## GaNO4 in I-4
PBEsol results
stiffness matrix element C33: 70.58 GPa
stiffness matrix element C44: 35.75 GPa

## TiMoN2 in P-3m1, #164
PBE results
remark: doubtful
average electron speed at the Fermi level: 3.369 10⁵ m/s

## InBN2 in P3m1, #156
SevenNet-0 (machine-learned potential) results
volume per atom: 10.8 A^3/atom

## PtAl3 in R-3m, #166
PET-OMat-S (machine-learned potential) results
ΔE_f: -0.41 eV/atom

## PbSiP2 in R3m, +1.6% biaxial strain in the (0001) plane
HSE06 results
calculated direct band gap: 1.459 eV

## Mo2SeTe3 in P3m1, #156
GW (G₀W₀@PBE) results
remark: doubtful
calculated direct band gap: 1.153 eV

## Ge2SeTe, two-dimensional crystal, +6% biaxial strain in its plane
r2SCAN+rVV10 results
electron affinity: 3.95 eV

## Mg3CdZn2O6 in P3m1, #156, -2% biaxial strain in the (0001) plane
LDA results
calculated direct band gap: 0.642 eV

## RbMnTe2 in I-4m2, #119, +3% biaxial strain in the (001) plane
PBE results
net magnetic moment μ: 1.00 μ_B/atom

## EuRe2AlC in Cmcm, #63
PBE+U results
maximum local spin moment: 6.640 Bohr magnetons

## MnTe (manganese telluride) in P63/mmc, #194
PBE results
remark: doubtful: it relaxed to a cell whose proportions differ from the given one's by over 8%
volume per atom: 23.9 A^3/atom
expt.: MnTe (Fm-3m): volume = 26.73 Å³/atom (diffraction)

## Hf2RuN3 in P-3m1, #164
LDA results
density of states N(E) averaged over approximately E_F ± 0.4 eV: 0.227 states/eV per atom

## CsVF4 in Pmmn, #59
PBE+U results
ΔE_f: -3.23 eV/atom

## InGaAlN3 in Cm, #8, -1.5% biaxial strain in the (001) plane, other dimensions held
PBEsol results
calculated band gap E_g: 1.38 eV

## GaSe (gallium selenide), two-dimensional crystal, +1.6% biaxial strain in its plane
PBE results
electron affinity: 4.26 eV

## CsCu2Cl3 in Cmcm, #63
r2SCAN results
volume per atom: 26.3 A^3/atom
expt.: volume = 26.32 Å³/atom (diffraction)

## LuF3 (lutetium fluoride) in P-3m1, #164, +4.5% shear strain between [1-100] and [11-20]
PBEsol results
lowest zone-centre optic mode frequency (negative when imaginary): 121.2 1/cm
mean high-frequency relative permittivity: 2.473
orientationally averaged refractive index in the long-wavelength limit: 1.573
expt.: unstrained LuF3 (Pnma): electronic permittivity = 2.529 (along a, 295 K, polarized infrared reflectance), refractive index = 1.525 (at 589 nm)

## GeGaSb3Te7 in P3m1, #156
rev-vdW-DF2 results
volume per atom: 30.4 A^3/atom

## SnGe3 in P-4m2, #115
LDA results
lowest zone-centre optic mode frequency (negative when imaginary): 59.77 1/cm

## hieratite (potassium fluorosilicate), +1.6% uniaxial strain along [001], other dimensions held
PBE results
remark: doubtful
hole conductivity effective mass (directional harmonic mean): 6.510 m0

## Al5PAs4 in I-4, -3% biaxial strain in the (001) plane
PBE results
total energy per atom referenced to zero strain: 15.49 meV/atom
half-trace of the in-plane stress tensor (compression negative): -3.708 GPa

## MgCu2Se2 in P-4m2
PBEsol results
remark: doubtful
Hill-averaged shear modulus G_H: 21.85 GPa
isotropic Young's modulus in the Voigt–Reuss–Hill (VRH) scheme: 59.28 GPa
stiffness matrix element C11: 106.4 GPa
stiffness matrix element C12: 50.75 GPa
stiffness matrix element C13: 56.04 GPa
stiffness matrix element C33: 84.48 GPa

## La2CoTiO6 in P4/mmm, #123
RPBE results
density of states N(E) averaged over approximately E_F ± 0.2 eV: 0.152 states/eV per atom
spin polarisation of the electronic states near the Fermi level: 11.00 %

## NaSbS3 in R3c, #161
PBEsol results
volume per atom: 22.4 A^3/atom